Calculated properties

At the DFT (PBEsol) level, In4NAs2Sb (I-4, No. 82) shows a volume per atom of 26 Å^3/atom. At the EAM (force field) level, PtPd6Au (Fm-3m) shows a volume per atom of 15 Å^3/atom. At the DFT (PBEsol) level, SrPt4Ag (F-43m) shows a DOS near EF (about ±0.4 eV) of 0.563 states/eV per atom, a Voigt–Reuss–Hill shear modulus of 65.06 GPa, a modulus of elasticity (Hill average) of 172.2 GPa, an elastic modulus C11 of 231.9 GPa, an elastic modulus C12 of 127.3 GPa and an elastic modulus C44 of 75.29 GPa. According to rMS-RPBEl, Mg3Ga (Pm-3m, No. 221) has a volume per atom of 21 Å^3/atom. At the r2SCAN meta-GGA level, Fe8Co2SnGe (I4/mmm, No. 139) shows a DOS near EF (about ±0.4 eV) of 0.614 states/eV per atom, a spin polarization ratio near the Fermi energy of -46.45 % and a maximum site-projected spin moment of 2.972 μB. At the r2SCAN meta-GGA level, Ta8Al (I4/mmm, No. 139) (-1% (001) biaxial strain) shows an out-of-plane strain normal to (001) of 1.320 %. According to PET-OMat-S+D3(BJ) (machine-learned potential), Sb2Se2Te (R-3m, No. 166) (-2% axial strain in the [11-20] direction) has a volume per atom of 28 Å^3/atom. When unstrained Sb2Se2Te (R3m) is measured, the volume is 28.79 Å³/atom (diffraction). At the r2SCAN meta-GGA level, Sr2HfAlO6 (Fm-3m, No. 225) shows a bulk elastic modulus of 172 GPa. According to LAK, BaPtSn3 (I4mm, No. 107) (fixed BaPtGe3 cell) has a DOS near EF (about ±0.2 eV) of 0.268 states/eV per atom. At the HSE06 hybrid DFT level, RhAl3 (Pm-3n) (remark: doubtful: it includes the strain energy of another functional's geometry) shows an energy difference ΔE with respect to the P63/mmc phase of 65.95 meV/atom. At the r2SCAN meta-GGA level, Zn2Hg2SeTe3 (P3m1, No. 156) (-1.6% (10-10) biaxial strain) shows a strain energy of 3.634 meV/atom and an average in-plane normal stress (+ tensile, − compressive) of -1.231 GPa. At the HSEsol level, LiCdBi (F-43m, No. 216) shows a computed energy gap of 0.0 eV. At the HSE06 hybrid DFT level, RbAgTe (P4/nmm, No. 129) shows a computed energy gap of 1.6 eV. At the HSE06 hybrid DFT level, ZrTi2CdIn2 (I4/mmm, No. 139) shows a computed energy gap of 0.0 eV. According to DFT (PBEsol), chalcopyrite AgGaSe2 has a volume per atom of 24 Å^3/atom. When AgGaSe2 (I-42d) is measured, the volume is 24.26 Å³/atom (diffraction). According to r2SCAN meta-GGA, MgCd2ZnTe4 (Amm2) has an E_f of -0.7 eV atom⁻¹. According to DFT (PBEsol), Ca2CdNi2 (Immm, No. 71) has an E_f of -0.2 eV atom⁻¹. According to HSE06 hybrid DFT, W3Ta (Pm-3n, No. 223) (remark: doubtful: it includes the strain energy of another functional's geometry) has an E_f of 0.1 eV atom⁻¹. According to WC, BaSrGa4 (P6/mmm, No. 191) has a DOS near EF (about ±0.2 eV) of 0.517 states/eV per atom. According to SevenNet-l3i5 (machine-learned potential), ZnHfO3 (R-3, No. 148) has a volume per atom of 12 Å^3/atom. At the HSE06 hybrid DFT level, Ba2TiSnO6 (Fm-3m) shows a computed direct gap Eg,dir of 4.611 eV. According to r2SCAN+rVV10, VHf2S2Se4 (C2, No. 5) (remark: without LO-TO splitting) has a top zone-centre optical mode of 319 cm^-1. According to HSE06 hybrid DFT, PbSbO2Br (P2_1/m, No. 11) has a frequency of the highest optical mode at Γ in the computed cell of 596.3 cm^-1. At the HSE06+D3 level, BeS (P-3m1, No. 164) shows a softest optical mode frequency at q = 0 (negative if unstable) of 171.8 cm^-1.